First-principles data

According to PET-MAD-S 1.6 (machine-learned potential), Ag3AuTeSe (No. 146) (remark: without LO-TO splitting) has a highest zone-center phonon of 194 cm-1.

According to PBEsol, LaYAg2 (No. 38) has a volume of 26 Å³/atom.

At the HSE06 level, Cd3ZnTe4 (No. 38) (+3% strain applied along the [100] axis) shows a theoretical smallest direct gap of 1.483 eV, an energy relative to the unstrained cell of 4.070 meV/atom and a uniaxial stress, positive in tension of 1.284 GPa.

At the revPBE0 level, WMoO6 (R3m) (at 4 GPa) shows a volume of 14 Å³/atom.

According to HSE06+D3(BJ), HfTiSe2Te2 (P2/m) (+2% uniaxial strain along [010]) has a volume of 25 Å³/atom.

According to PBEsol, Mn2InGa2 (No. 65) (remark: not the ground state) has a volume of 15 Å³/atom.

At the HSE06 level, LaNiP (No. 109) shows an elastic constant C44 of 50.81 GPa, a Poisson's ratio (Hill average) of 0.284, a longitudinal speed of sound in a polycrystal of 5.342 km/s, a transverse speed of sound in a polycrystal of 2.933 km/s and an elastic Debye temperature of 365.3 K.

Measurements on unstrained SiC (15R, R3m) find a highest zone-centre phonon of 965 cm⁻¹ (Raman). According to non-SCC DFTB (tight binding), 15R-SiC (+0.8% isotropic strain within the (11-20) plane) (remark: without LO-TO splitting) has a highest zone-center phonon of 752 cm-1.

At the LDA level, Ag4Sn (No. 12) shows a volume of 17 Å³/atom.

At the PET-MAD-S 1.6 (machine-learned potential) level, Cd3ZnSe3Te (No. 6) (-1.6% isotropic strain within the (010) plane) (remark: without LO-TO splitting) shows a highest zone-center phonon of 214 cm-1.

Measurements on unstrained TaSe2 (P63/mmc) find a volume of 21.58 Å³/atom (diffraction). According to r2SCAN+D3(BJ), 2H-TaSe2 (-0.8% strain applied along the [1-100] axis) has a volume of 22 Å³/atom.

According to HSE06, Pd5Pb (No. 155) (remark: without LO-TO splitting) has a highest zone-center phonon of 188 cm-1.

Measurements on unstrained PbTe (Fm-3m) find a density of 8.2379 g/cm³ (single crystal, 303.2 K). At the r²SCAN level, PbTe (No. 194) (-1.2% isotropic strain within the (11-20) plane) shows a lattice constant a of 4.518 Å, a lattice constant c of 7.834 Å, a density of 7.931 g/cm³, a mean distance to the nearest neighbour of 3.270 Å, a shortest distance from Pb to its first shell of neighbours of 3.270 Å and a longest distance from Pb to its first shell of neighbours of 3.278 Å.

According to PET-OMat-S (machine-learned potential), W2Ru3Pt3 (P-6m2) (remark: without LO-TO splitting) has a highest zone-center phonon of 230 cm-1.

According to r²SCAN, NaBeP (P4/nmm) has a volume of 16 Å³/atom.

According to mBEEF, HfZrTiN3 (No. 156) has a formation energy of -1.8 eV/atom.

According to HISS, MnIrCoPb (F-43m) (at 12 GPa) has a density of states within about 0.2 eV of the Fermi level of 0.306 states/eV per atom, a spin polarisation near the Fermi level of 0.44 % and a largest spin moment on one atom of 4.186 μB.

According to HSE06, La2O2ClI (No. 99) has a theoretical smallest direct gap of 4.894 eV.

In the lab, AgAlO2 (R-3m) shows a band gap of 3.2 eV (3-layer polytype, powder, diffuse reflectance). At the GW (G0W0@HSE06) level, delafossite AgAlO2 (R-3m) shows a theoretical band gap of 3.3 eV.

At the PBEsol level, BaSrH3Br (No. 12) shows a mean electronic relative permittivity of 4.576 and a long-wavelength refractive index (mean over directions) of 2.139.

At the HISS level, K2NiF2Br2 (No. 12) shows a magnetic moment of 0.3 μB/atom.

Measurements on unstrained AgTlSe (Pnma) find a volume of 25.11 Å³/atom (diffraction). At the PBEsol level, AgTlSe (No. 62) (-0.8% isotropic strain within the (010) plane) shows a volume of 23 Å³/atom.

At the PBEsol level, CsRbLiRhBr6 (No. 156) (+3% biaxial strain in (11-20), no Poisson relaxation) (remark: without LO-TO splitting) shows a highest zone-center phonon of 271 cm-1.

According to PBEsol, K2SnBrI3 (No. 71) has a volume of 44 Å³/atom.

According to HSE06, CdIrF6 (R-3) has a lowest optical phonon at the zone centre (negative if imaginary) of 96.33 cm⁻¹.

According to DD-r2SCANH, alpha-CdSO4 (No. 31) has a theoretical band gap of 7.3 eV.

At the rev-vdW-DF2 level, NbTa2Mo5 (No. 139) (remark: doubtful: it includes the strain energy of another functional's geometry) shows a formation energy of -0.1 eV/atom.

According to HSE06, NaSbSe3 (No. 12) has a mean distance from the Sb site to its 4 nearest neighbours of 2.509 Å.

At the r2SCAN+D3(BJ) level, Cs2SeI4 (No. 139) (+1.2% isotropic strain within the (001) plane) shows an energy relative to the unstrained cell of 0.638 meV/atom and a mean in-plane stress, positive in tension of 0.169 GPa.

According to r2SCAN+rVV10, ScRuNiIn (No. 216) has a density of states within about 0.2 eV of the Fermi level of 0.321 states/eV per atom and a mean Fermi velocity of 3.830 10⁵ m/s.

According to TM, Mg2ZnN2 (I4/mmm) (+2% uniaxial strain along [100]) has an energy relative to the unstrained cell of 3.276 meV/atom and a uniaxial stress, positive in tension of 4.623 GPa.

According to r2SCAN+rVV10, NaScTiPbO6 (No. 146) has a formation energy of -2.6 eV/atom.